First-principles data

hybrid DFT (HSE06) gives cotunnite-type calcium fluoride a volume per atom of 12.6 A^3/atom. Experimentally, CaF2 (Fm-3m) has a volume of 13.59 Å³/atom (diffraction).

r2SCAN+rVV10 gives KTcF4 (P2_1/c) a max. AM spin splitting of 0.16 eV, an average altermagnetic (AM) splitting of opposite-spin bands of 0.028 eV and an altermagnetic (AM) stabilisation energy ΔE = min(E_non-AM) − min(EAM) of 0.0 meV per magnetic atom.

hybrid DFT (HSE06) gives Cr2WMoO8 (P2) a calculated min. direct gap of 1.60 eV.

DFT (r2SCAN) predicts that Ti5V2B12 (Immm) has a bulk modulus K of 267 GPa.

DFT (r2SCAN) gives LiFeS2 (Cm) an enthalpy of formation of -0.91 eV atom⁻¹.

DFT (r2SCAN) gives MgBeC4 (P4_2/nnm) a volume per atom of 13.6 A^3/atom.

r2SCAN+rVV10 predicts that CuHg2InTe4 (I-42m) has a rigidity modulus of 16.7 GPa and a Young's modulus E of 44.8 GPa.

r2SCAN+D4 gives Si2H6BrCl (P-1) a magnetic moment of 0.00 μ_B/atom.

DFT-PBEsol gives Rb2ZnCrF6 (P4/mmm) (remark: the magnetic order is undecided) a largest local moment of 3.16 μB, a spontaneous magnetization of 0.33 T, a magnitude of the spin polarization at the Fermi level of 98 % and a FM stabilisation energy against the most favourable competing order of 0.0 meV per magnetic atom.

r2SCAN+U gives KCuCoF6 (P4/nmm) a calculated electronic band gap of 0.99 eV.

DD-RSH-CAM with spin-orbit coupling gives BiInTe3 (P3m1) a calculated electronic band gap of 0.75 eV.

DFT (r2SCAN) predicts that α′-Ag3In has a magnetic moment of 0.00 μ_B/atom.

r2SCAN+rVV10 gives BaAgCu2O4 (Cmmm) (remark: the magnetic order is undecided) a magnetic moment of 0.00 μ_B/atom.

DFT (r2SCAN) predicts that Ba2BiTaO6 (R-3) has a magnetic moment of 0.00 μ_B/atom.

DFT-PBE predicts that CsAuUTe3 (Cmcm) has a largest local moment of 2.13 μB, a spontaneous magnetization of 0.00 T, a magnitude of the spin polarization at the Fermi level of 0.0 % and a FM stabilisation energy against the most favourable competing order of 0.0 meV per magnetic atom.

DFT-PBE predicts that CsHg2Br5 (P2_1/m) has a volume per atom of 40.3 A^3/atom. In the lab, CsHg2Br5 (P21/m) shows a volume of 35.19 Å³/atom (diffraction).

r2SCAN+U predicts that Li2Co3F12 (P1) has a ρ of 3.90 g cm⁻³ and an energy relative to the most stable decomposition products of 41 meV/atom.

DFT (r2SCAN) gives Ni2InSbO6 (R3) a ρ of 6.77 g cm⁻³, an energy relative to the most stable decomposition products of 0 meV/atom and a cohesive energy of 4.63 eV atom⁻¹.

DFT-PBE gives RbLiWO4 (P6_3) an enthalpy of formation of -2.27 eV atom⁻¹.

DFT (r2SCAN) gives Rb2CuMgF6 (Pmmm) a ρ of 4.53 g cm⁻³, an energy relative to the most stable decomposition products of 16 meV/atom and a cohesive energy of 4.18 eV atom⁻¹.

hybrid DFT (HSE06) gives barium yttrium oxide (Pnma) a calculated min. direct gap of 4.84 eV.

DFT (r2SCAN) predicts that Ta3Nb (Fm-3m) has an enthalpy of formation of 0.00 eV atom⁻¹.

r2SCAN+rVV10 predicts that KTi2VO6 (P-1) has a ρ of 3.60 g cm⁻³, an energy relative to the most stable decomposition products of 14 meV/atom and a cohesive energy of 6.31 eV atom⁻¹.

DFT (r2SCAN) gives GdRhH2 (P4/mmm) a ρ of 9.26 g cm⁻³, a cohesive energy of 4.18 eV atom⁻¹ and a N(EF) of 0.33 per eV per atom.

DFT (r2SCAN) gives Fe2Sc3Ga3S12 (P6_3) a largest local moment of 3.29 μB and a spontaneous magnetization of 0.00 T.

DFT (r2SCAN) gives YCuZn3Te5 (P3m1) a magnetic moment of 0.00 μ_B/atom.

DFT (r2SCAN) predicts that HfAsTe (Immm) has a rigidity modulus of 50.4 GPa and a Young's modulus E of 122 GPa.

DFT-PBE gives GdCrBeB6 (Imm2) a largest local moment of 6.87 μB, a spontaneous magnetization of 0.95 T, a magnitude of the spin polarization at the Fermi level of 1 % and a FM stabilisation energy against the most favourable competing order of 3 meV per magnetic atom.

DFT (r2SCAN) gives PaPtSi (I4_1md) a magnetic moment of 0.11 μ_B/atom.

a learned potential, which relaxed it where DFT didn't gives EuNiIr (Imma) a MLFF-relaxed volume of 16.69 A^3/atom, a ML-potential formation energy at its own relaxed geometry of -0.423 eV atom⁻¹ and an energy above the hull after geometry optimization with a machine-learning force field alone of -14 meV/atom.

DFT (r2SCAN) gives Mo4NiH5 (I4/m) a bulk modulus K of 250 GPa.

DFT (r2SCAN) predicts that SmAgTe2 (P-3m1) has an enthalpy of formation of -1.09 eV atom⁻¹.